Calculated properties

Pd4Al7In [#215] | r2SCAN | volume 17.7 Å³ per atom
PtTe2 [Pnnm] | HISS | volume 25.4 Å³ per atom [experiment: PtTe2 (P-3m1): volume 24.43 Å³/atom (diffraction)]
10H-ZnS, under biaxial strain of -0.75% in the (11-20) plane | MACE-MPA-0 (machine-learned potential) | volume 20.0 Å³ per atom [experiment: unstrained ZnS (10-layer polytype, P63mc): volume 19.76 Å³/atom (diffraction)]
BaMoS4 [#88] | PBEsol | volume 27.2 Å³ per atom
Cu3In3SiSe8 [#81] | PBEsol | volume 24.1 Å³ per atom
ScInN2 [#12], [001] axis strained uniaxially by +1.2% | PET-OMat-S (machine-learned potential) | volume 12.4 Å³ per atom
SrZnO2 [#166] | PBEsol | volume 18.4 Å³ per atom [experiment: SrZnO2 (Pnma): volume 13.90 Å³/atom (diffraction)]
Co9CuPd2 [Immm] | r2SCAN | volume 11.7 Å³ per atom
Rb2AuCuSe2 [#12] | WC | volume 33.9 Å³ per atom
FrPtH2 [#63] | r²SCAN+D3(BJ) | volume 22.5 Å³ per atom
Rb2AgCuTe2 [#187] | mBEEF | volume 33.5 Å³ per atom
NiCu4 [C2/m] | HISS | volume 11.5 Å³ per atom
IrIn2 [#225] | SCAN | volume 20.8 Å³ per atom
NaRa2O6Br [Fm-3m] | PET-MAD-S 1.6+D3(BJ) (machine-learned potential) | volume 14.0 Å³ per atom
Ru6GeSi2 [#189] | HISS | volume 13.3 Å³ per atom
Rh3Pt [Pm-3m] | rev-vdW-DF2 | volume 14.3 Å³ per atom